Computed values

GGA-PBEsol predicts that CuNbO₃ in P-1 has a bulk modulus B of 54 GPa.

HSE gives a SrCaHgP₂(110) slab in Cmc2₁ (12.3 Å thick) a calculated E_g (direct) of 1.321 eV.

MACE-MPA-0 (machine-learned potential) predicts that a v(Mg)× center in Sr₂Mg₂SiGe in P4mm (24-atom simulation cell, with respect to the elemental phases) has an E_f of 1.56 eV.

MACE-MPA-0 (machine-learned potential) gives an Oᵢ× center in InAl₅N₅P in P3m1 (48-atom simulation cell, with respect to the elemental phases) an E_f of -2.27 eV.

SCAN predicts that a neutral Ba vacancy (site 1 of 2) in Ba3InSb2O9 in P-3m1 (45-atom cell, from the pure elements) (remark: doubtful: it includes the strain energy of another functional's geometry) has an E_f of 5.39 eV.

Measurements on Ag2BiO3 (Pnn2) find a band gap of 1.25 eV (orthorhombic Pnn2, ceramic, spectroscopic ellipsometry). HSE predicts that Ag₂BiO₃ in Pnn2 (remark: doubtful) has a calculated largest energy gap near the Fermi level of 1.603 eV.

HSE predicts that a Ba(Pb)× center (site 1 of 2) in BaPb₂Ti₃O₉ in Pm (30-atom supercell) has a calculated largest energy gap near the Fermi level of 3.248 eV and a calculated energy gap between occupied and unoccupied states of 3.248 eV.

GGA-PBEsol gives GaAl₃AsPSb₂ in Cm a harmonic average of the effective mass of holes over crystal directions of 0.173 m_e, a modulus of rigidity (Hill average) of 35.11 GPa, a Young's modulus (Voigt–Reuss–Hill average) of 88.91 GPa, a highest zone-center phonon frequency of the computed cell of 409.0 cm^-1, an enthalpy of mixing ΔH_mix from the Cm end members GaAl₃As₂Sb₂ and GaAl₃P₂Sb₂ of -2.114 meV/atom and a VRH Poisson's ratio of 0.266.

HSE gives Mg2Zn8Se2TeS7 in Pm a calculated E_g of 2.05 eV.

HSE predicts that Mg₂CdZnTe₄ in Pmm2 has a calculated largest energy gap near the Fermi level of 2.362 eV and a calculated energy gap between occupied and unoccupied states of 2.362 eV.

r²SCAN gives the (11-20) surface of InGaNAs in R3m (7.4 Å film) an electron affinity χ of 4.49 eV.

HSE gives Si substituting for Sb in Al4Sb3P in P-43m (16.7% Si) a calculated largest energy gap near the Fermi level of 1.114 eV and a calculated energy gap between occupied and unoccupied states of 0.000 eV.